Calculated properties

Zr<sub>8</sub>N<sub>7</sub> (C2/m), sulfur replacing nitrogen (S<sub>N</sub>) (site 4 of 4), sublattice concentration 1/14 / GGA-PBEsol / near-Fermi-level density of states (DOS, window half-width ≈ 0.4 eV) 0.362 states/eV per atom
rhombohedral As<sub>2</sub>Te<sub>3</sub>, iridium replacing tellurium (Ir<sub>Te</sub>) (6-fold site), sublattice concentration 1/21 / DFT-LDA / calculated E<sub>gap</sub> (HOMO-LUMO) 0.000 eV
Nb<sub>2</sub>W<sub>3</sub>Mo<sub>2</sub> (R-3m), neutral tungsten-on-niobium antisite (W<sub>Nb</sub>), 28-atom supercell, referenced to the pure elements / GGA-PBEsol / defect formation enthalpy ΔH<sub>f</sub> 0.25 eV
Te (P3<sub>1</sub>21) / DFT-LDA (remark: doubtful: it relaxed to a cell whose proportions differ from the given one's by over 8%) / calculated band gap 0.00 eV [experiment: band gap 0.33 eV]